Experimentally, CdTe (F-43m) has a volume of 34.01 Å³/atom (diffraction). At the GGA-PBEsol level, hexagonal cadmium telluride shows a volume of 34.4 Å³/atom.
According to PET-OMat-S (machine-learned potential), TiZr₃Ge₄Si₄ (C222, #21) has a volume of 17.0 Å³/atom.
According to MACE-MPA-0 (machine-learned potential), Ga₂AlP₃ (Cmc2₁, #36) has a volume of 21.0 Å³/atom.
Measurements on Pd (Fm-3m) find a volume of 14.75 Å³/atom (diffraction). At the EAM (force field) level, palladium (Fm3̄m, #225) shows a volume of 14.7 Å³/atom.
Measurements on GaPO4 (C2221) find a volume of 13.89 Å³/atom (diffraction). At the GGA-PBEsol level, low-cristobalite gallium phosphate shows a volume of 14.3 Å³/atom.
At the GGA-PBEsol level, SmScCo4 (F-43m) (remark: doubtful) shows a volume of 13.9 Å³/atom.
In experiments on PbSb2O6 (P-31m), the volume is 14.54 Å³/atom (diffraction). At the CHGNet 0.3.0 (machine-learned potential) level, lead metaantimonate (P3̄1m, #162) shows a volume of 15.2 Å³/atom.
Experimentally, WS2 (P63/mmc) has a volume of 17.68 Å³/atom (diffraction). At the PET-OMAD-S+D3(BJ) (machine-learned potential) level, tungsten disulfide (P6₃/mmc, #194) shows a volume of 16.5 Å³/atom.
At the r²SCAN level, NiPdSi₂ (Pmmn, #59) shows a volume of 12.9 Å³/atom.
When MoO3 (Pnma) is measured, the volume is 12.68 Å³/atom (diffraction). At the LDA+U level, molybdenum(VI) oxide (Ama2, #40) shows a volume of 14.8 Å³/atom.
According to PET-OMAD-S (machine-learned potential), Nb2CN (Pmmn) has a volume of 10.8 Å³/atom.
At the PET-OMAD-S (machine-learned potential) level, ZnMgSe₂ (P3m1, #156) shows a volume of 24.2 Å³/atom.
According to GGA-PBE, AlInSe₃ (R3c, #161) has a volume of 23.6 Å³/atom.
At the PET-OMAD-S (machine-learned potential) level, SnPdAg₂ (Pmmn, #59) shows a volume of 17.1 Å³/atom.
At the MACE-MPA-0 (machine-learned potential) level, Ti₃CdZnO₈ (R3m, #160) shows a volume of 12.5 Å³/atom.
According to WC, Hg3SI (Pm-3m) has a volume of 29.0 Å³/atom.
According to MACE-MPA-0 (machine-learned potential), gallium antimonide (I4̄m2, #119) has a volume of 29.8 Å³/atom.
According to GGA-PBE, Al₅InN₆ (C2/m, #12) has a volume of 9.3 Å³/atom.
At the GGA-PBE level, GeSc₂Se₂Te₂ (F222, #22) shows a volume of 26.9 Å³/atom.
As measured, MoN (P63mc) has a volume of 10.01 Å³/atom (diffraction). According to PET-OMAD-S (machine-learned potential), WC-type molybdenum mononitride has a volume of 9.9 Å³/atom.
According to SevenNet-l3i5 (machine-learned potential), GaScBa₂O₄F₂ (I4/mmm, #139) has a volume of 14.1 Å³/atom.
According to PET-MAD-S 1.6 (machine-learned potential), PtZrSi₂ (Pmn2₁, #31) has a volume of 15.7 Å³/atom.
According to MACE-MPA-0 (machine-learned potential), SnInPd (P3m1, #156) has a volume of 22.3 Å³/atom.
In experiments on AgO (C2/c), the volume is 13.33 Å³/atom (diffraction). At the MACE-MPA-0 (machine-learned potential) level, AgO (P42/mmc) shows a volume of 14.9 Å³/atom.
At the r²SCAN level, Ru₂GeSi (P2₁, #4) shows a volume of 13.7 Å³/atom.
At the GGA-PBEsol level, Al₃Ga₄InSb₈ (Pm, #6) shows a volume of 29.5 Å³/atom.
Experimentally, TlPbI3 (Cmcm) has a volume of 40.81 Å³/atom (diffraction). According to GGA-PBEsol, thallium lead iodide (Cmcm, #63) has a volume of 39.6 Å³/atom.
At the PBE+D3 level, Zn₆TeS₂Se₃ (C2, #5) shows a volume of 22.6 Å³/atom.
According to SevenNet-l3i5 (machine-learned potential), Ni₃Cu₃Se₅S (P3m1, #156) has a volume of 18.5 Å³/atom.
At the PBE+D3(BJ) level, MoSTe (P6₃mc, #186) shows a volume of 20.3 Å³/atom.
According to GGA-PBE, Al₄ZnLiNi₄Fe₂ (Pm, #6) has a volume of 11.9 Å³/atom.
According to DFT-LDA, ScInN₂ (Pmmn, #59) has a volume of 11.6 Å³/atom.